First-principles data

Hf3NiSi4 (space group Pm, monoclinic), at 7.5 GPa by DFT-PBEsol → atomic volume 15.0 Å3/atom
half-Heusler LuPtSb (space group F-43m, cubic) by optB88-vdW → atomic volume 23.6 Å3/atom
Na3Hg2 (space group P4/mbm, tetragonal) by DFT-PBE → D_calc 5.305 g cm⁻³, average nearest-neighbor distance ⟨dNN⟩ 3.155 Å, cell parameter a 8.443 Å, c lattice constant 4.129 Å, Na-site bond distance averaged over the first neighbor shell 3.260 Å [expt.: Na3Hg2 (Na3Hg2 type, P42/mnm): density = 5.66 g/cm³ (X-ray density from lattice parameters)]
Mo4IrPt2Ag (space group Pmm2), +1.5% biaxial strain in the (001) plane by DFT (LDA) → atomic volume 15.0 Å3/atom
Nb3TiC2 (space group Cm, monoclinic) by DFT-PBE (remark: doubtful: it includes the strain energy of another functional's geometry) → E_f -0.56 eV per atom
ordered Mg0.25Zn0.75O (space group Amm2, orthorhombic), -2% uniaxial strain along [010] by DFT-PBE → calculated band gap 1.29 eV [expt.: Mg0.25Zn0.75O (alloy, wurtzite, P63mc): band gap = 3.8 eV (film, 300 K, optical absorption)]
TaNb3N4 (space group P-6m2), +1.5% biaxial strain in the (10-10) plane, other dimensions held by rSCAN → calculated band gap 0.00 eV
SnGeSb4Te8 (space group Cm, monoclinic), -1% biaxial strain in the (100) plane by PBE+D3(BJ) → maximum distance from Sn to its first-shell neighbors 3.290 Å, strain perpendicular to the (100) plane 1.171 %
Pb3Ge5S3Se5, 2D form by HSEsol → calculated band gap 1.25 eV
SnSi2O6 (space group C2/c, monoclinic) by DFT (r2SCAN) (remark: doubtful) → directionally averaged hole effective mass (harmonic mean) 3.643 mₑ
yttrium orthotantalate (space group P21, monoclinic), +2% biaxial strain in the (001) plane, other dimensions held by DFT-PBEsol → average electron effective mass 1.40 mₑ
YFeCo3B (space group P6/mmm, hexagonal) by DFT-PBE → largest single-site spin moment (m_max) 2.630 μB [expt.: ordered moment = 1.9 μB (for Fe, 300 K, 2c site, neutron diffraction)]
Ge3Si (space group P3m1), +0.75% biaxial strain in the (0001) plane by Tersoff (force field) → atomic volume 22.2 Å3/atom
tetragonal lanthanum orthovanadate by PBE+U → total magnetic moment per atom 0.00 μB/atom
B6NSb5 (space group P3m1, trigonal) by AM05 (remark: doubtful: it includes the strain energy of another functional's geometry) → E_f 0.58 eV per atom
Al3SbAs2 (space group P3m1, trigonal) by PBE0 → calculated smallest valence-to-conduction band gap at the same k-point 2.008 eV
MgZn4O5 (space group Cm), +1% biaxial strain in the (100) plane by SevenNet-l3i5 (machine-learned potential) → E_strained − E_unstrained 1.386 meV atom⁻¹, mean in-plane normal stress in the tension-positive convention 1.799 GPa
YPaO4 (space group I41/amd, tetragonal), +4.5% biaxial strain in the (001) plane by AM05 → calculated smallest valence-to-conduction band gap at the same k-point 2.642 eV
WTiS3Se (space group P3m1, trigonal) by PBE+D3(BJ) → D_calc 6.088 g cm⁻³, average nearest-neighbor distance ⟨dNN⟩ 2.430 Å, cell parameter a 3.246 Å, c lattice constant 12.16 Å, average Ti-site bond length (6 nearest neighbors) 2.462 Å
lanthanum(III) oxide (space group Ia-3, cubic), on the lattice of Gd2O3 by PBE0 → calculated smallest valence-to-conduction band gap at the same k-point 5.819 eV [expt.: La2O3 (C-form, Ia-3): optical gap = 5.6 eV (film, onset of strong absorption, UV absorption edge)]
Ti3NbN4 (space group Pm-3m, cubic) by WC → bulk elastic modulus 303 GPa
K2SrSnCl6 (space group P4/mmm) by PBE+SOC (remark: doubtful: it includes the strain energy of another functional's geometry) → E_f -1.92 eV per atom
AgPrH2 (space group P-3m1), at 1.5 GPa by PET-OMat-S (machine-learned potential) → atomic volume 20.0 Å3/atom
CoNi2Si6 (space group Immm), at 5 GPa by DFT (LDA) → calculated band gap 0.00 eV
LiTaO3 (space group R-3c) by DFT-PBEsol → calculated smallest valence-to-conduction band gap at the same k-point 3.341 eV [expt.: LiTaO3 (R3c): smallest direct gap = 4.9 eV (298 K)]
Zn2AsBr (space group R3m, rhombohedral) by DFT (LDA) → lowest optical phonon frequency at Γ (imaginary shown as negative) 44.66 cm-1
ordered Hf0.5Ti0.5N (space group P-6m2, hexagonal) by DFT (LDA) → D(E) averaged from about 0.2 eV below to about 0.2 eV above EF 0.848 states/eV per atom, largest single-site spin moment (m_max) 0.000 μB
rocksalt potassium iodide by GW (G0W0@PBE) → calculated band gap 5.99 eV [expt.: band gap = 6.0 eV (rocksalt)]
HfMoN2 (space group P-6m2, hexagonal) by DFT-PBEsol → E_f -1.05 eV per atom
rocksalt gallium monophosphide (space group Fm-3m, cubic) by DFT-PBE → D(E) averaged from about 0.2 eV below to about 0.2 eV above EF 0.550 states/eV per atom, mean Fermi speed 7.972 10⁵ m/s, ΔE relative to the ZB phase 406.8 meV atom⁻¹
zinc germanium dinitride (space group Ima2, orthorhombic), at 15 GPa by DFT-PBEsol → D(E) averaged from about 0.2 eV below to about 0.2 eV above EF 0.064 states/eV per atom
calcium titanium trioxide (space group Amm2, orthorhombic) by DFT-PBEsol (remark: without LO-TO splitting) → ω_max(Γ) 636 cm-1